r²SCAN+D4 gives PNH3F in P21/c a volume of 11 Å³ per atom. DFT-r2SCAN predicts that Sm3ReC in Pmmm has a volume of 25 Å³ per atom. r²SCAN+rVV10 predicts that KMg2Zn2P3 in R-3m has a volume of 21 Å³ per atom. DFT-PBE gives CsKNaSb in P-6m2 a volume of 57 Å³ per atom. DFT-PBE gives ScZnAl in R-3m a volume of 18 Å³ per atom. DFT-r2SCAN predicts that C36 TaZn2 in P63/mmc has a volume of 15 Å³ per atom. DFT-r2SCAN predicts that TiRhGe in Pnma has a volume of 15 Å³ per atom. In the lab, K2AgP (Cmcm) shows a volume of 28.14 Å³/atom (diffraction). r²SCAN+rVV10 predicts that K2AgP in Cmcm has a volume of 27 Å³ per atom. DFT-r2SCAN predicts that HgNiF6 in R-3m has a volume of 12 Å³ per atom. DFT-r2SCAN gives Sr2FeCrAsO3 in P4/nmm a volume of 15 Å³ per atom. DFT-PBE predicts that LaZr6S8 in R-3 has a volume of 23 Å³ per atom. r²SCAN+rVV10 predicts that Na3Zn2Bi3 in Cmcm has a volume of 27 Å³ per atom. DFT-r2SCAN gives Rb4CoH6 in Im-3m a volume of 24 Å³ per atom. When Na3NbO4 (C2/m) is measured, the volume is 12.25 Å³/atom (300 K, diffraction). DFT-PBE predicts that Na3NbO4 (sodium orthoniobate) in P2/c has a volume of 13 Å³ per atom. r²SCAN+rVV10 predicts that Rb2Ti5O8N2 in Cm has a volume of 13 Å³ per atom. DFT-r2SCAN gives LaMgNi4 in F-43m a volume of 15 Å³ per atom.